{"formula": "MgCaSrPAs", "sg": "Cmc2_1", "case": "at 1 GPa", "xc": "DFT-HSE06", "maximum first-shell bond length around strontium [angstrom]": 3.706, "volume strain εV [%]": -2.141}
{"formula": "Cu3Ti2Ca", "sg": "P4/mmm", "xc": "DFT-HSE06", "remark": "doubtful", "atomic volume [A^3/atom]": 17}
{"formula": "ZnTe", "sg": "F-43m", "case": "-0.8% uniaxial strain along [111]", "experimental value": "unstrained ZnTe (F-43m): band gap 2.26 eV", "xc": "DD-r2SCANH", "calculated band-gap energy [eV]": 2.5}
{"formula": "ScGaAl2N4", "sg": "P2/m", "xc": "PET-OMAD-S (machine-learned potential)", "bulk modulus K [GPa]": 213}
{"formula": "ordered Sr0.5Ca0.5Mg2GaSn", "sg": "Amm2", "xc": "PET-MAD-S 1.6 (machine-learned potential)", "minimum optical phonon frequency ω_min at the Γ point (imaginary modes negative) [cm⁻¹]": 77.14}
{"formula": "ordered GaP0.5As0.25Sb0.25", "sg": "P-4m2", "xc": "DFT-HSE06", "calculated Eg (direct) [eV]": 1.311}
{"formula": "RhIr3Co2Ta2", "sg": "Fmmm", "xc": "MACE-MPA-0 (machine-learned potential)", "atomic volume [A^3/atom]": 14}
{"formula": "KTlRb2H4", "sg": "Cmmm", "xc": "r2SCAN+D3(BJ)-ATM+SOC", "electron effective mass [m0]": 0.59}
{"formula": "ordered GaP0.4As0.4Sb0.2", "sg": "R3m", "case": "-0.5% biaxial strain in the (10-10) plane", "xc": "DFT-PBEsol", "energy relative to the unstrained structure [meV atom⁻¹]": 0.407, "average in-plane stress (tensile positive) [GPa]": -0.647}
{"formula": "CdRbClBr2", "sg": "P2_1/m", "case": "+1.5% biaxial strain in the (001) plane, other dimensions held", "xc": "DFT-PBEsol", "minimum optical phonon frequency ω_min at the Γ point (imaginary modes negative) [cm⁻¹]": 35.13, "ε∞ (isotropic average)": 3.286, "n∞ (orientational average)": 1.813}
{"formula": "Ga3In4Sb3As4", "sg": "R3m", "xc": "DFT-r2SCAN", "minimum optical phonon frequency ω_min at the Γ point (imaginary modes negative) [cm⁻¹]": 24.36}
{"formula": "CoIr2Zr", "sg": "C2/m", "xc": "MS-B86bl", "calculated band-gap energy [eV]": 0.0}
{"formula": "BaPdO3", "sg": "C2/m", "xc": "MACE-MPA-0 (machine-learned potential)", "atomic volume [A^3/atom]": 16}
{"formula": "ordered Ta0.5Nb0.5AsO5", "sg": "Amm2", "xc": "DFT-r2SCAN", "remark": "doubtful", "electron effective mass [m0]": 1.97}
{"formula": "La4Si3GeO14", "sg": "Pm", "xc": "DD-r2SCANH", "calculated Eg (direct) [eV]": 7.886}
{"formula": "AuSn", "sg": "P21/m", "xc": "DFT-PBEsol", "minimum optical phonon frequency ω_min at the Γ point (imaginary modes negative) [cm⁻¹]": 44.39}
{"formula": "SnInTe3", "sg": "P-31m", "xc": "rVV10", "heat of formation [eV atom⁻¹]": -0.2}
{"formula": "VZr2C", "sg": "P-6m2", "case": "on the lattice of Zr2TiC", "xc": "optB88-vdW", "density of states within about 0.2 eV of the Fermi energy [states/eV per atom]": 1.235}
{"formula": "Cu3TaS3Te", "sg": "R3m", "xc": "DFT (LDA)", "electron effective mass [m0]": 1.16}
{"formula": "SnCu2BeSeS3", "sg": "P1", "xc": "SevenNet-0 (machine-learned potential)", "polycrystalline transverse sound velocity [km s⁻¹]": 2.319, "Debye temperature from elastic constants [K]": 288.2}
{"formula": "NiBi2", "sg": "C2/m", "xc": "DFT-r2SCAN", "atomic volume [A^3/atom]": 24}
{"formula": "LiVTe2", "sg": "P63/mmc", "case": "+2% biaxial strain in the (0001) plane, other dimensions held", "xc": "BEEF-vdW", "energy relative to the unstrained structure [meV atom⁻¹]": 6.509, "average in-plane stress (tensile positive) [GPa]": 2.341}
{"formula": "Ca2Al2Se5", "sg": "P-3m1", "case": "+1.5% biaxial strain in the (0001) plane", "xc": "PBEsol+D3(BJ)", "remark": "without LO-TO splitting", "highest phonon wavenumber at q = 0 (without LO–TO splitting) [cm⁻¹]": 465}
{"formula": "Nb2MoCo", "sg": "P4/mmm", "xc": "DFT-PBEsol", "bulk modulus K [GPa]": 201}
{"formula": "AlGa2B2P5", "sg": "Cm", "xc": "MACE-MPA-0 (machine-learned potential)", "GH [GPa]": 45.92, "Hill-averaged Young's modulus [GPa]": 117.3, "isotropic Poisson ratio (VRH)": 0.277, "estimated Vickers hardness (empirical correlation) [GPa]": 6.935, "longitudinal sound speed in the polycrystalline material [km s⁻¹]": 6.614, "polycrystalline transverse sound velocity [km s⁻¹]": 3.675}
{"formula": "Ac2O3", "sg": "P-3m1", "case": "at 16 GPa", "xc": "DFT-HSE06", "volume strain εV [%]": -11.75}
{"formula": "LaSeO3F", "sg": "P-1", "case": "-4.5% uniaxial strain along [001], other dimensions held", "xc": "M08-SO", "calculated band-gap energy [eV]": 8.3}
{"formula": "Ge4PbC3", "sg": "P3m1", "xc": "DFT (LDA)", "bulk modulus K [GPa]": 113}
{"formula": "CaF2-type CoSi2", "xc": "PBEsol+DMFT", "largest local d moment surviving at long times in the paramagnet [μB]": 0.000, "largest instantaneous d-shell magnetic moment [μB]": 1.273, "mass enhancement m*/m": 1.107}
{"formula": "NbTi3C2N2", "sg": "Cmmm", "xc": "r2SCAN-L", "atomic volume [A^3/atom]": 10}
{"formula": "BiPbO2Br", "sg": "I4mm", "experimental value": "BiPbO2Br (alloy, I4/mmm): band gap 2.3 eV (absorption edge in diffuse reflectance at ambient pressure)", "xc": "SCAN", "calculated Eg (direct) [eV]": 2.293}
{"formula": "SnCa2S3", "sg": "C2/c", "case": "on the lattice of Sr2SnS3", "xc": "DFT-HSE06", "calculated band-gap energy [eV]": 2.7}